Simulation summary

Formula  Space group  Case  lab value  Functional  Remark  Highest phonon wavenumber at q = 0 (without LO–TO splitting) [cm-1]
LaInS3  P3m1  -  -  PET-OMat-S (machine-learned potential)  without LO-TO splitting  266
orthorhombic LiLaPbP2  Pmmm  -  -  PET-OMat-S (machine-learned potential)  without LO-TO splitting  342
SnO (stannous oxide)  -  atomically thin sheet, in-plane strain: +1%, biaxial  -  vdW-DF-cx  without LO-TO splitting  587
monoclinic Ti2W2Cu  Cm  -  -  EAM (force field)  doubtful: it relaxed to a cell whose proportions differ from the given one's by over 8%; without LO-TO splitting  308
orthorhombic GeSi3  Pmc2_1  strained +4.5% in shear between [001] and [100]  Si0.75Ge0.25 (diamond-type random alloy, Fd-3m): highest zone-centre phonon = 502 cm⁻¹ (film, 300 K, Raman scattering)  GFN1-xTB (tight binding)  without LO-TO splitting  437
orthorhombic ZrTa3Si4  Pmm2  -  -  PET-OMat-S (machine-learned potential)  without LO-TO splitting  393
hexagonal boron nitride  -  at 4 GPa  BN (hexagonal, AA' stacking, P63/mmc) at ambient pressure: highest zone-centre phonon = 1367 cm⁻¹ (infrared spectroscopy)  GFN1-xTB (tight binding)  without LO-TO splitting  1274
cubic Ti3Sn  Pm-3m  uniaxial strain ∥ [001]: +1.5%  -  SevenNet-l3i5 (machine-learned potential)  without LO-TO splitting  189
trigonal TiZrS4  P3m1  uniaxial strain ∥ [11-20]: +1.5%  -  LDA  without LO-TO splitting  368
cubic PdNi  Pm-3m  -  -  PET-OMat-S (machine-learned potential)  without LO-TO splitting  209
trigonal MgGeZn2O4  P3m1  constrained to the MgCdZn2O4 lattice  -  MACE-MPA-0 (machine-learned potential)  without LO-TO splitting  526
rhombohedral RhCo3Pt  R3m  -  -  MACE-MPA-0 (machine-learned potential)  without LO-TO splitting  237
stannite Cu2CdSnSe4  I-42m  -2.4% biaxial strain in the (001) plane  -  PET-OMAD-S (machine-learned potential)  without LO-TO splitting  227
hcp Al  P63/mmc  -0.5% biaxial strain in the (0001) plane  -  PBEsol  without LO-TO splitting  305
Al2NP  R3m  -  -  LDA  without LO-TO splitting  655
CdZnO2  P3m1  -1.2% biaxial strain in the (0001) plane  -  PET-OMAD-S (machine-learned potential)  without LO-TO splitting  539